Calculated properties

## tetragonal Pt2Co3Fe3 (P4mm)
r2SCAN results
total magnetic moment per atom: 1.90 μ_B/atom

## tetragonal AlCo6Ni (P4/mmm)
HSE06 results
total magnetic moment per atom: 1.46 μ_B/atom

## tetragonal Al2Co5Ti3 (P4/mmm)
rMS-RPBEl results
total magnetic moment per atom: 0.32 μ_B/atom

## hexagonal Au3V (P63/mmc)
r2SCAN results
remark: not the ground state
total magnetic moment per atom: 0.77 μ_B/atom

## hexagonal GaFe6Si (P-6m2)
PBEsol results
total magnetic moment per atom: 1.52 μ_B/atom

## tetrataenite (NiFe), under uniaxial strain of -2.4% in the [001] direction
PBEsol results
total magnetic moment per atom: 1.61 μ_B/atom
measured: unstrained Fe0.5Ni0.5 (alloy, Fm-3m): saturation moment per atom = 1.65 μB (magnetisation)

## CuInCr4Se8 (F-43m), spins parallel
r2SCAN results
total magnetic moment per atom: 0.86 μ_B/atom

## orthorhombic NiFe3 (Immm)
mBEEF results
total magnetic moment per atom: 2.26 μ_B/atom

## orthorhombic GaCo2Sc (Cmcm), in the ScPt2Ga lattice
HSE06 results
total magnetic moment per atom: 0.68 μ_B/atom
measured: unstrained GaCo2Sc (Fm-3m): saturation moment per atom = 0.125 μB (at 4.2 or 5 K)

## tetragonal AlVLa2O6 (P4/mmm)
LDA results
total magnetic moment per atom: 0.20 μ_B/atom

## W2Co8NiGa (P3m1)
r2SCAN results
total magnetic moment per atom: 1.05 μ_B/atom

## BaCrS2 (P4/nmm), +3% biaxial strain in the (001) plane, other dimensions held
PBEsol results
total magnetic moment per atom: 1.00 μ_B/atom